Calculated properties

Q: What does r2SCAN+rVV10 give for K2Li2PaTe4 [C2/m]?
A: The atomic volume is 32.1 Å^3/atom.

Experiment gives Ga4 Ge1 Pb4 S12 (P-421c) a volume of 23.43 Å³/atom (293 K, diffraction).
Task: estimate the r2SCAN result for Ga4 Ge1 Pb4 S12 [P-421c, no. 114].
Answer: atomic volume 24.1 Å^3/atom

Q: What does r2SCAN+rVV10 give for La1 Na3 Pu2 Te6 [C2/m, no. 12]?
A: The atomic volume is 33.0 Å^3/atom.

Q: What does r2SCAN give for Ce1 Cu2 Gd1 O2 S2 [P4mm, no. 99]?
A: The atomic volume is 15.9 Å^3/atom.

Q: What does r2SCAN give for FrNaF2 [P4/nmm]?
A: The atomic volume is 20.5 Å^3/atom.

In the lab, Ba3 Ni1 O9 Ta2 (P-3m1) shows a volume of 13.53 Å³/atom (diffraction).
Task: estimate the r2SCAN+U result for Ba3 Ni1 O9 Ta2 [P-3m1, no. 164].
Answer: atomic volume 13.6 Å^3/atom

Task: estimate the r2SCAN+rVV10 result for C17H14ClNO5 [P-1].
Answer: atomic volume 10.1 Å^3/atom

Task: estimate the r2SCAN result for Ba6 Pt1 Rh1 Sr2 [Fm-3m, no. 225].
Answer: atomic volume 50.1 Å^3/atom